MnFe4Pd2Ni3 (space group P4mm), +2.25% uniaxial strain along [100], other dimensions held by GGA-PBE → total magnetic moment per atom 1.76 μB per atom
ordered In0.25Ga0.25Al0.5N (space group P-6m2), under an applied pressure of 4 GPa by r2SCAN+D3(BJ)-ATM+SOC → average volume per atom 11.2 Å³ per atom
ordered Sc0.5In0.5N (space group P3m1) by GGA-PBE → bulk modulus B0 125 GPa
ordered Sn0.25Ge0.25Si0.5O2 (space group Cmmm) by MACE-MPA-0 (machine-learned potential) (remark: without LO-TO splitting) → highest phonon wavenumber at q = 0 (without LO–TO splitting) 870 cm-1
SrSnS3 (space group Amm2), at 1.5 GPa by GGA-PBE → distance from tin to the furthest atom in its first coordination sphere 2.630 Å, volume change -2.732 %
NbOS, 2D slab, biaxial strain ε∥ = -2.4% by GGA-PBEsol → electronic density of states near the Fermi level (within about 0.2 eV) 1.139 states/eV per atom, strain energy per atom 21.96 meV per atom, mean in-plane 2D stress (positive = tensile) -5.434 N/m
CuGeO2, 2D slab by GGA-PBE → ΔHf -0.69 eV per atom
ordered Sn0.4Ge0.2Si0.4 (space group R3m) by PW91 → ΔHf 0.13 eV per atom
SnCuO2, 2D slab, biaxial strain ε∥ = -1.5% by PW91 (remark: doubtful) → electronic density of states near the Fermi level (within about 0.2 eV) 0.224 states/eV per atom
Ni5Co4Fe3 (space group Pmm2), +1.8% shear deformation between [001] and [010] by GGA-PBE → total magnetic moment per atom 1.47 μB per atom
wurtzite GaN (space group P63mc), +2.4% biaxial strain in the (11-20) plane by GGA-PBE → average volume per atom 12.2 Å³ per atom; vs experimental value: unstrained GaN (P63mc): volume 11.52 Å³/atom (diffraction)
HfAl2CaO6 (space group P4/mmm), under an applied pressure of 6 GPa by GGA-PBEsol → calculated lowest direct bandgap 2.837 eV